Calculated properties

With DFT-HSE06, we obtain for w-aluminium nitride (uniaxially strained by +1.6% along [0001], zero transverse strain) a theoretical band gap of 5.28 eV. Experimentally, unstrained AlN (adamantine, P63mc) has a band gap of 6.2 eV (300 K).
Calculations on a sheet of PtTe<sub>2</sub> (platinum ditelluride) with DFT-HSE06 yield a theoretical band gap of 1.15 eV.
With HSE06@PBE, we obtain for Sr<sub>2</sub>HfPbO<sub>6</sub> (P4/mmm, No. 123) a theoretical band gap of 3.15 eV.
Calculations on TiSiO4 (Cmmm) with DFT-HSE06 yield a theoretical band gap of 2.64 eV.
Calculations on CdZrO<sub>3</sub> (cadmium zirconate) (R3c, No. 161) (ε_[1-100] = +1.5%, uniaxial) with HSE06@PBE yield a theoretical band gap of 4.11 eV.
With revTPSS, we obtain for Pb<sub>3</sub>Hg<sub>2</sub>S<sub>5</sub> (C2/m, No. 12) a theoretical band gap of 0.29 eV.
With DFT-PBE, we obtain for Ni<sub>2</sub>Cu<sub>2</sub>N (P4/mmm, No. 123) (uniaxially strained by +1.6% along [110], zero transverse strain) a theoretical band gap of 0.00 eV.
Calculations on ordered GeS<sub>0.25</sub>Se<sub>0.75</sub> (Pm, No. 6) with HSE06@PBE (remark: doubtful: the step to a band edge, which was taken from another method's bands, may not hold here) yield a theoretical band gap of 1.22 eV. Experiment gives GeS0.25Se0.75 (alloy, Pnma) a band gap of 1.27 eV (nanostructure, diffuse reflectance).
Calculations on ordered In<sub>0.5</sub>Al<sub>0.5</sub>P (P3m1, No. 156) (+0.5% (0001) biaxial strain) with HSE06@PBE yield a theoretical band gap of 2.00 eV. Experiment gives In0.5Al0.5P (alloy, F-43m) a smallest direct gap of 2.69 eV (film, 5 K).
With optB88-vdW, we obtain for AgLiNb<sub>2</sub>O<sub>6</sub> (R3, No. 146) a theoretical band gap of 2.06 eV.
Calculations on PbCdSeTe (R3m, No. 160) (-0.5% (0001) biaxial strain) with WC yield a theoretical band gap of 0.00 eV.
With GW (G0W0@PBE), we obtain for wurtzite beryllium telluride (P6<sub>3</sub>mc, No. 186) a theoretical band gap of 3.07 eV. Experiment gives BeTe (F-43m) a band gap of 2.8 eV (indirect).
With DFT-r2SCAN, we obtain for Sn<sub>2</sub>GeSiO<sub>8</sub> (Cmmm, No. 65) (uniaxially strained by +2.4% along [001], zero transverse strain) a theoretical band gap of 1.81 eV.
With r2SCAN+rVV10, we obtain for Pt<sub>5</sub>Al<sub>3</sub> (Pbam, No. 55) (+2.4% (001) biaxial strain) a theoretical band gap of 0.00 eV.
With DFT-PBE, we obtain for Cd<sub>2</sub>BiCl (P-6m2, No. 187) a theoretical band gap of 0.00 eV.
With HSE06@PBE, we obtain for Cs2NaBiI6 (#225) (-1.5% isotropic strain within the (111) plane) a theoretical band gap of 2.96 eV.
Calculations on ScAlN2 (P4/mmm) (-1.2% biaxial strain in the (100) plane) with GW (G0W0@LDA) yield a theoretical band gap of 1.59 eV.
Calculations on InAlAsSb (Pmm2, No. 25) (at the lattice parameters of InGaAsSb) with DFT-PBE yield a theoretical band gap of 0.00 eV.
Calculations on ScNbZr2F6 (Amm2) (at 1.5 GPa) with PBEsol0 yield a theoretical band gap of 0.00 eV.
Calculations on MgZn2O3 (Imm2) (at 20 GPa) with HSE06@PBE yield a theoretical band gap of 3.66 eV. Experimentally, MgZn2O3 (alloy, P63mc) has a band gap of 3.99 eV (film, optical transmission).
With PBE0@PBE, we obtain for AgAuF<sub>4</sub> (silver tetrafluoroaurate) (I4/mcm, No. 140) (-1% (001) biaxial strain) a theoretical band gap of 3.78 eV.
With HSE06@PBE, we obtain for Na2OsO4 (P-62m) (-3.6% biaxial strain in the (0001) plane) a theoretical band gap of 1.69 eV.
Calculations on ordered CaS<sub>0.5</sub>Se<sub>0.5</sub> (P-6m2, No. 187) with DFT (LDA) yield a theoretical band gap of 2.44 eV.
Calculations on TaIrO<sub>4</sub> (P2<sub>1</sub>/c, No. 14) with DFT-PBE yield a theoretical band gap of 0.27 eV.